{"compound": "Mn2S3", "space_group": "#167", "method": "DFT-PBE", "remark": "not the ground state", "total magnetic moment per atom [Bohr magnetons per atom]": 0.8}
{"compound": "MnFePtPd", "space_group": "#47", "system": "under 5 GPa pressure", "method": "DFT-PBEsol", "total magnetic moment per atom [Bohr magnetons per atom]": 0.0}
{"compound": "MnVO3", "space_group": "#148", "system": "in the MnNiO3 lattice", "method": "DFT-PBEsol", "total magnetic moment per atom [Bohr magnetons per atom]": 0.8}
{"compound": "FeTe", "space_group": "#67", "system": "biaxially strained by +2.4% in the (001) plane", "method": "DFT (LDA)", "total magnetic moment per atom [Bohr magnetons per atom]": 0.0}
{"compound": "MnFePd6", "space_group": "#123", "method": "vdW-DF", "total magnetic moment per atom [Bohr magnetons per atom]": 1.1}
{"compound": "FeF2", "space_group": "P42/mnm", "system": "+2% uniaxial strain along [110]", "method": "DFT (LDA)", "remark": "not the ground state", "total magnetic moment per atom [Bohr magnetons per atom]": 1.3, "expt.": "FeF2 (amorphous): saturation moment per atom = 1.3 μB (film, approximate; saturated at high field, below 21 K, magnetization)"}
{"compound": "Co4Cu", "space_group": "#8", "system": "uniaxial [100] strain of -3%, laterally clamped", "method": "DFT-PBEsol", "total magnetic moment per atom [Bohr magnetons per atom]": 1.2}
{"compound": "Zr2Fe3Ga", "space_group": "#194", "system": "biaxially strained by +1.6% in the (10-10) plane", "method": "DFT-PBEsol", "total magnetic moment per atom [Bohr magnetons per atom]": 0.6}
{"compound": "Sc3Fe2AlO9", "space_group": "#65", "method": "DFT-PBEsol", "total magnetic moment per atom [Bohr magnetons per atom]": 0.2}
{"compound": "ScVBr6", "space_group": "#162", "system": "uniaxial [1-100] strain of +2%, laterally clamped", "method": "optB88-vdW", "total magnetic moment per atom [Bohr magnetons per atom]": 0.2}
{"compound": "Ni2AlFe", "space_group": "#123", "system": "-1.5% [001] uniaxial strain", "method": "revPBE", "total magnetic moment per atom [Bohr magnetons per atom]": 0.9}
{"compound": "Sr2LuVO6", "space_group": "#225", "method": "PBE+U", "total magnetic moment per atom [Bohr magnetons per atom]": 0.0}
{"compound": "Eu12Rh6Pb", "space_group": "Im-3", "method": "PBE+U", "total magnetic moment per atom [Bohr magnetons per atom]": 4.5}
{"compound": "Fe3Ni5", "space_group": "#6", "method": "DFT-PBE", "total magnetic moment per atom [Bohr magnetons per atom]": 1.4}
{"compound": "NiBi", "space_group": "#194", "system": "in the NiSb lattice", "method": "DFT-PBEsol", "total magnetic moment per atom [Bohr magnetons per atom]": 0.0}
{"compound": "Li2NiMn3O8", "space_group": "#160", "method": "DFT-PBEsol", "total magnetic moment per atom [Bohr magnetons per atom]": 0.5, "expt.": "LiNi0.5Mn1.5O4 (cation-ordered cubic spinel, P4332): saturation moment per atom = 0.4571 μB (powder, 2 K, VSM magnetization isotherm)"}
{"compound": "Co5Ni2SiGe3", "space_group": "P-6m2", "system": "at 12 GPa", "method": "DFT-PBEsol", "total magnetic moment per atom [Bohr magnetons per atom]": 0.2}
{"compound": "BaNi2Sb2O8", "space_group": "#146", "method": "revPBE", "total magnetic moment per atom [Bohr magnetons per atom]": 0.0}
{"compound": "ZrTi2CrC4", "space_group": "#12", "method": "DFT (r2SCAN)", "total magnetic moment per atom [Bohr magnetons per atom]": 0.2}
{"compound": "layered LiNiO2", "space_group": "#166", "system": "biaxially strained by +1.5% in the (0001) plane, cell otherwise fixed", "method": "DFT-PBEsol", "total magnetic moment per atom [Bohr magnetons per atom]": 0.2}
{"compound": "TiNbCo4", "space_group": "#216", "method": "DFT (LDA)", "total magnetic moment per atom [Bohr magnetons per atom]": 0.0}
{"compound": "Ru3Co", "space_group": "#71", "method": "DFT-PBE", "total magnetic moment per atom [Bohr magnetons per atom]": 0.3}
{"compound": "BaSrCr2O6", "space_group": "Fm-3m", "system": "+3% biaxial strain in the (001) plane", "method": "DFT (r2SCAN)", "total magnetic moment per atom [Bohr magnetons per atom]": 0.0}
{"compound": "ErCoGa5", "space_group": "#123", "method": "DFT-PBE", "total magnetic moment per atom [Bohr magnetons per atom]": 0.4}
{"compound": "Ni3Fe", "space_group": "R-3m", "system": "+3% biaxial strain in the (0001) plane, other dimensions held", "method": "PW91", "total magnetic moment per atom [Bohr magnetons per atom]": 1.2, "expt.": "unstrained Fe0.25Ni0.75 (Pm-3m): saturation moment per atom = 1.22 μB (single crystal, 300 K, atomically ordered, volume magnetization)"}
{"compound": "Ni4TiGeO8", "space_group": "#216", "method": "PBEsol+U", "remark": "not the ground state", "total magnetic moment per atom [Bohr magnetons per atom]": 0.6}
{"compound": "Mn2SbCd", "space_group": "#187", "method": "DFT (r2SCAN)", "total magnetic moment per atom [Bohr magnetons per atom]": 2.0}
{"compound": "InFe3O6", "space_group": "#146", "system": "biaxially strained by -2% in the (0001) plane", "method": "DFT-PBEsol", "total magnetic moment per atom [Bohr magnetons per atom]": 0.5}
{"compound": "Fe3Sn", "space_group": "Pm-3m", "method": "DFT (r2SCAN)", "total magnetic moment per atom [Bohr magnetons per atom]": 2.0, "expt.": "Fe3Sn (P63/mmc): net moment = 1.7 μB/atom (at 2 K, by SQUID magnetometry, on a single crystal)"}
{"compound": "Co5SbO12", "space_group": "#12", "method": "PBE+D3(BJ)", "total magnetic moment per atom [Bohr magnetons per atom]": 0.2}
{"compound": "cubic CuRh2O4", "method": "DFT (LDA)", "total magnetic moment per atom [Bohr magnetons per atom]": 0.0}
{"compound": "Mn3CuN", "space_group": "#115", "method": "DFT-PBEsol", "total magnetic moment per atom [Bohr magnetons per atom]": 0.0}